First-principles data

| formula | symmetry | case | functional | theoretical band gap [eV] | measured |
|---|---|---|---|---|---|
| HgCd5S6 | Cm | - | PBE0@PBE | 2.42 | - |
| Y2Bi2Se3Te3 | Cm | sheet, 1 layer | PBE+D3(BJ) | 1.38 | - |
| rhombohedral BN | - | - | r2SCAN meta-GGA | 4.63 | optical gap = 5.95 eV (3-layer polytype, 8 K, micro-photoluminescence) |
| Na2HCl | - | (11-20)-cut slab, roughly 7 Å in thickness, a {110} face of the cubic parent, outermost chlorine substituted with iodine | HSEsol | 4.27 | - |
| HfO2 | - | (100)-cut slab, ~10 Å thick | DFT (PBEsol) | 4.11 | - |
| HfZrPt2Ge2 | P-4m2 | - | DFT (PBE) | 1.20 | - |
| tetragonal BiOCl | P4/nmm | - | HSE06@PBE | 3.63 | band gap = 3.4 eV (matlockite (PbFCl type), approximate) |
| KRb3F2Cl2 | Pm | - | PBE+D3(BJ) | 4.68 | - |
| MnLaSi | P4/nmm | - | AM05 | 0.00 | - |
| wurtzite GaP | - | - | DFT (PBE) | 1.38 | GaP (P63mc): band gap = 2.19 eV (nanostructure, film, 10 K, photoluminescence excitation) |
| AgPS3 | C2/m | (110) surface, 17.0 Å film | PBE+D3 | 1.43 | - |
| CdCl2-type CoCl2 | R-3m | - | HSE06 hybrid DFT | 4.17 | optical gap = 3.35 eV (single crystal, charge-transfer absorption edge) |